oxygen (O) [P4₁2₁2] was studied in PBEsol+D3, where its maximum atom-resolved spin moment equals 1.000 Bohr magnetons. FeGaO₄ [P2₁/c] (using the RuGaO₄ cell parameters) was studied in rMS-RPBEl, where its maximum atom-resolved spin moment equals 2.221 Bohr magnetons. Within PBEsol, 1:2 ordered perovskite barium nickel niobate (-2.25% strain applied along the [112̄0] axis) is found to have a maximum atom-resolved spin moment of 1.555 Bohr magnetons, an E(ε) − E(0) of 4.964 meV atom⁻¹ and an axial stress under uniaxial loading (tensile positive) of -5.215 GPa. Experimentally, unstrained Ba3NiNb2O9 (P-3m1) has an ordered moment of 1.81 μB (for Ni, 2 K, neutron powder diffraction). chromium(II) pyrophosphate (Cr₂P₂O₇) [C2/m] was studied in LDA, where its maximum atom-resolved spin moment equals 3.704 Bohr magnetons. Mn₃S₂Te [P6₃mc] was studied in GAM, where its maximum atom-resolved spin moment equals 4.519 Bohr magnetons. C6H12CuN2O8 [P-1] was studied in EV93, where its maximum atom-resolved spin moment equals 0.624 Bohr magnetons. Na₂CoF₆ [Fm3̄m] was studied in HSE06, where its maximum atom-resolved spin moment equals 0.989 Bohr magnetons. SrBiFeTiO₆ [R3] was studied in PBEsol+SOC (remark: not the ground state), where its maximum atom-resolved spin moment equals 3.936 Bohr magnetons and its maximum on-site orbital magnetic moment (absolute value) equals 0.019 Bohr magnetons. FePd3 [Pmmn] (spins parallel) was studied in PBEsol, where its maximum atom-resolved spin moment equals 3.220 Bohr magnetons, its DOS within ~0.4 eV of E_F equals 0.817 states/eV per atom and its near-E_F spin polarization equals -39.53 %. When FePd3 (Cu3Au type, Pm-3m) is measured, the ordered moment is 2.73 μB (for Fe, 300 K, neutron diffraction and magnetization). FeIr₂ [C2/m] (up-up-down spin configuration) was studied in LDA, where its maximum atom-resolved spin moment equals 1.419 Bohr magnetons. Within r2SCANh, HfVF₆ [I4/mmm] is found to have a maximum atom-resolved spin moment of 2.708 Bohr magnetons. GaCoF₆ [R3̄] (using the CrCoF₆ cell parameters) was studied in PBEsol, where its maximum atom-resolved spin moment equals 3.088 Bohr magnetons. MnGaNO [Pca21] (on the lattice of ZnGaNO) was studied in r²SCAN, where its maximum atom-resolved spin moment equals 4.421 Bohr magnetons and its median of the energy distribution of optical transitions equals 7.544 eV. Within HSE06+D3(BJ), HfVBr6 [P-31m] (spins up-up-down) is found to have a maximum atom-resolved spin moment of 2.574 Bohr magnetons and an energy with respect to the calculation started from parallel spins of -16.74 meV per V atom. Within PBEsol, Ba₆Ni₅O₁₅ [R32] ((101̄0) biaxial strain, ε = +2%) is found to have a maximum atom-resolved spin moment of 1.475 Bohr magnetons, an E(ε) − E(0) of 6.546 meV atom⁻¹ and a mean in-plane stress (negative in compression) of 3.978 GPa. Within vdW-DF-cx, MnZn₃Te₂Se₂ [Cmm2] (using the MnNi₃Te₂Se₂ cell parameters) is found to have a maximum atom-resolved spin moment of 3.793 Bohr magnetons. Within r²SCAN, Sr₃Fe₃Si₂NbO₁₄ [P321] (moments aligned in the same direction) (remark: doubtful: differences from other cells or methods may come from unequal k-meshes, smearings or other settings) is found to have a maximum atom-resolved spin moment of 3.731 Bohr magnetons. In the lab, Sr3Fe3Si2NbO14 (P321) shows an ordered moment of 3.87 μB (for Fe, 1.8 K, neutron powder diffraction). MgFe2O4 [Fd-3m] was studied in HSE06 (remark: not the ground state), where its maximum atom-resolved spin moment equals 4.224 Bohr magnetons. When MgFe2O4 (Fd-3m) is measured, the ordered moment is 3.89 μB (spinel, for Fe, Fe3+ on tetrahedral A site, 14 mol% Mg on A sites, neutron diffraction). SrCo2O3 [Cmmm] (+1.12% shear strain between [001] and [010]) was studied in PBEsol (remark: doubtful), where its maximum atom-resolved spin moment equals 1.162 Bohr magnetons. Within PBE, Nb2CrPt9 [P63/mmc] is found to have a maximum atom-resolved spin moment of 3.310 Bohr magnetons. BaMn₂F₆ [P3̄1m] (120° spin-spiral state) was studied in PBEsol+U, where its maximum atom-resolved spin moment equals 4.231 Bohr magnetons and its energy relative to the ferromagnetically initialized state equals -0.023 meV per Mn atom. europium hydride chloride (EuHCl) [P4/nmm] was studied in HSE06, where its maximum atom-resolved spin moment equals 6.815 Bohr magnetons. CsK₂RhO₂ [I4/mmm] ((001) biaxial strain, ε = +1%) was studied in HSE06, where its maximum atom-resolved spin moment equals 1.465 Bohr magnetons, its E(ε) − E(0) equals 0.471 meV atom⁻¹ and its mean in-plane stress (negative in compression) equals 0.419 GPa. Within HSE06, MoVPt₂S₈ [P2] (remark: doubtful) is found to have a maximum atom-resolved spin moment of 1.637 Bohr magnetons. ilmenite-type nickel titanium oxide (-1% strain applied along the [0001] axis) was studied in HSE06, where its maximum atom-resolved spin moment equals 1.718 Bohr magnetons, its E(ε) − E(0) equals 0.805 meV atom⁻¹ and its axial stress under uniaxial loading (tensile positive) equals -2.366 GPa. Experiment gives unstrained NiTiO3 (ilmenite, R-3) an ordered moment of 2.25 μB (for Ni). Within LAK, MnPtSe₄ [C2/m] is found to have a maximum atom-resolved spin moment of 3.527 Bohr magnetons. Within HSE06, HfMoSn₂Se₈ [C2/m] ((010) biaxial strain, ε = -0.75%) is found to have a maximum atom-resolved spin moment of 1.669 Bohr magnetons. BaAl₂Mn₂O₈ [P3̄] was studied in revPBE0, where its maximum atom-resolved spin moment equals 2.745 Bohr magnetons. SrRuTeO6 [P312] was studied in r²SCAN, where its maximum atom-resolved spin moment equals 1.531 Bohr magnetons. CrHfF₆ [I4/mmm] (spin-polarized, FM) was studied in HSEsol, where its maximum atom-resolved spin moment equals 3.757 Bohr magnetons. Within HISS, sodium uranate(V) (NaUO₃) [Pm3̄m] is found to have a maximum atom-resolved spin moment of 0.863 Bohr magnetons. In the lab, NaUO3 (Pnma) shows an ordered moment of 0.2 μB (for U, low-temperature neutron powder diffraction). Within PBEsol, CeAg₂In [P4₂/mmc] is found to have a maximum atom-resolved spin moment of 0.794 Bohr magnetons and an energy relative to the Fm3̄m ordering of 229.8 meV atom⁻¹. Experimentally, CeAg2In (L21 type (Heusler), Fm-3m) has an ordered moment of 0.97 μB (for Ce, 2.2 K, neutron diffraction).